First-principles data

## BaMg2AgSi (I4mm)
DFT (r2SCAN) results
remark: doubtful: the average over energy may be far from the value at the Fermi level itself, and can even change the other way
D(E) averaged from about 0.2 eV below to about 0.2 eV above EF: 0.417 states/eV per atom

## PdAgSn6 (R-3)
BLYP results
calculated electronic band gap: 0.0 eV

## TiSiC2 (P6_3mc)
DFT (r2SCAN) results
lattice parameter along the a axis: 3.184 Å
cell parameter along the c axis: 10.68 Å
density: 3.544 g cm⁻³
mean nearest-neighbor separation: 1.931 Å
shortest center-to-vertex distance in the Ti coordination polyhedron: 1.999 Å
distance from titanium to the furthest atom in its first coordination sphere: 2.079 Å

## Ir5Au (P4/mmm)
DFT-PBEsol results
calculated electronic band gap: 0.0 eV

## Mn4Co5 (I4/mmm)
DFT-PBEsol results
V/N: 11 Å³/atom

## HfZr2PtS8 (P2/m)
Hartree-Fock results
calculated electronic band gap: 7.5 eV

## Al7NSb6 (I-4m2)
DFT (r2SCAN) results
V/N: 26 Å³/atom

## PtAg6 (I4/mmm)
DFT (r2SCAN) results
D(E) averaged from about 0.2 eV below to about 0.2 eV above EF: 0.283 states/eV per atom

## La4Zn4Al3In (Pm), -1.5% uniaxial strain along [100]
DFT (r2SCAN) results
D(E) averaged from about 0.4 eV below to about 0.4 eV above EF: 0.523 states/eV per atom
E_strained − E_unstrained: 1.417 meV/atom
uniaxial normal stress (compression negative): -1.310 GPa

## RuCo4 (I4/m)
TASK results
calculated electronic band gap: 0.0 eV

## Pt8Ni (I4/mmm)
DFT (r2SCAN) results
D(E) averaged from about 0.2 eV below to about 0.2 eV above EF: 1.316 states/eV per atom
spin polarisation of the electronic states near the Fermi level: -34.38 %
maximum local spin moment: 1.086 μB

## SiGe4 (R-3m), at 4.5 GPa
GW (G0W0@HSE06) results
calculated electronic band gap: 0.9 eV
measured: Ge0.8Si0.2 (diamond, random alloy, Fd-3m) at ambient pressure: band gap 0.85 eV (300 K)

## AgMnSnSe4 (Imma)
PET-OMat-S (machine-learned potential) results
bulk modulus B: 42 GPa

## BaBF5 (Pmn21)
DFT-PBEsol results
electron band mass: 0.56 m_0

## Rh2Cu3Pt3 (C222)
DFT-PBEsol results
Debye characteristic temperature from elastic data: 329.6 K

## TiPtCoCu (Pmmm)
DFT (LDA) results
calculated electronic band gap: 0.0 eV